Calculated properties

[PBE+D3(BJ)] SnSSe in No. 164, isolated sheet, 2 monolayers: electron affinity = 5.11 eV
[PBE+D3(BJ)] ordered PtSe₀.₂₅S₁.₇₅ in No. 156, isolated sheet, layer number N = 1 (remark: doubtful): electron affinity = 4.61 eV
[DFT-LDA] Bi₂SSe₂ in No. 166, isolated sheet, layer number N = 1: electron affinity = 5.32 eV
[DFT (PBE)] Ga₂AlNP₂ (100) surface in No. 44, slab thickness = 5.4 Å: electron affinity = 4.78 eV
[HSE06@PBE] Al₈Te₄SeS₃, isolated sheet (remark: doubtful): electron affinity = 3.52 eV
[DFT (PBE)] PtS₂ (platinum sulfide) in No. 164, isolated sheet, 2 monolayers: electron affinity = 4.54 eV
[HSEsol] lonsdaleite (C), (10-10) facet, 6.5 Å thick hydrogen-passivated film: electron affinity = 0.79 eV
[HSE06 hybrid DFT] TiPBr in P3m1, sheet, 2 layers (remark: doubtful): electron affinity = 3.81 eV
[DFT (PBE)] scheelite ZrGeO₄ (001) surface, slab thickness = 5.3 Å: electron affinity = 3.89 eV
[DFT (PBE)] Ga₂AlP₂Sb (11-20) surface in No. 156, slab thickness = 6.1 Å: electron affinity = 4.85 eV
[DFT-LDA] δ-GaSe in P63mc, sheet, 4 layers (remark: doubtful): electron affinity = 4.53 eV; vs observed: GaSe (phase not stated): electron affinity = 3.35 eV
[DFT (PBE)] Pb₃SSeTe (11-20) surface in No. 156, slab thickness = 8.9 Å: electron affinity = 3.58 eV
[HSE06 hybrid DFT] ordered Si₀.₅Ge₀.₅ (010) surface in No. 44, 12.9 Å thick hydrogen-passivated film: electron affinity = 3.62 eV
[r2SCAN meta-GGA] LaY₃O₆ (lanthanum yttrium oxide) in No. 156, (11-20) facet, slab thickness = 5.6 Å: electron affinity = 1.09 eV
[PBE0@PBE] GaAlN2 in P4/mmm, (110) surface, 6.2 Å film: electron affinity = 3.08 eV
[HSE06@PBE] diamond cubic Si (001) surface in No. 227, 15.0 Å thick hydrogen-passivated film: electron affinity = 3.63 eV
[HSE06@PBE] ordered In₀.₅Ga₀.₅N (100) surface in No. 31, slab thickness = 6.7 Å: electron affinity = 4.36 eV
[DFT (PBE)] GaNO₄ (100) surface in No. 82, slab thickness = 4.5 Å: electron affinity = 4.20 eV
[DFT (PBE)] GaAlAsSb (11-20) surface in No. 160, slab thickness = 8.3 Å: electron affinity = 4.08 eV
[HSE06@PBE] In₃AlGa₂P₃As₃ (010) surface in No. 8, slab thickness = 6.1 Å: electron affinity = 4.57 eV
[DFT (PBEsol)] Cu₂O (copper oxide) in No. 224, (111) facet, slab thickness = 7.3 Å: electron affinity = 4.26 eV; vs observed: Cu2O (cuprite, Pn-3m): electron affinity = 3.1 eV (300 K, approximate)
[DFT (PBE)] PbSe (lead selenide) in No. 63, isolated sheet, layer number N = 1: electron affinity = 3.08 eV; vs observed: PbSe (Fm-3m): electron affinity = 4.2 eV
[DFT (PBEsol)] Sc₃InAlN₅ (scandium indium aluminum nitride) in No. 107, (110) facet, slab thickness = 6.7 Å: electron affinity = 2.91 eV
[r2SCAN meta-GGA] InI, sheet: electron affinity = 2.61 eV
[B3LYP] LiCuS (lithium copper sulfide) in No. 194, (11-20) facet, slab thickness = 7.8 Å: electron affinity = 2.52 eV
[r²SCAN+D3(BJ)] Ag₃SnP₇ (silver tin phosphide) in No. 11, (010) facet, slab thickness = 16.5 Å: electron affinity = 4.92 eV
[r2SCAN meta-GGA] YScIn₂N₄ (yttrium scandium indium nitride) in No. 8, (010) facet, slab thickness = 8.3 Å: electron affinity = 3.65 eV
[PBE+D3] Hg3S2Se in Cm, (010) surface, 19.0 Å film: electron affinity = 5.28 eV
[HSE06@PBE] alpha-GeSe in No. 62, isolated sheet, 3 monolayers: electron affinity = 3.41 eV; vs observed: GeSe (Pnma): electron affinity = 4.27 eV (ionisation energy less the band gap)
[PBEsol+D3(BJ)] ordered Mg₀.₅Zn₀.₅Br₂ in No. 12, isolated sheet, 2 monolayers: electron affinity = 3.73 eV
[r2SCAN meta-GGA] PbS (lead sulfide) in No. 186, (11-20) facet, slab thickness = 8.2 Å: electron affinity = 3.34 eV; vs observed: PbS (Fm-3m): electron affinity = 4.6 eV (300 K)
[HSE06@PBE] SnO₂ (tin oxide) in No. 154, (0001) facet, slab thickness = 10.6 Å: electron affinity = 5.58 eV; vs observed: SnO2 (P42/mnm): electron affinity = 4.8 eV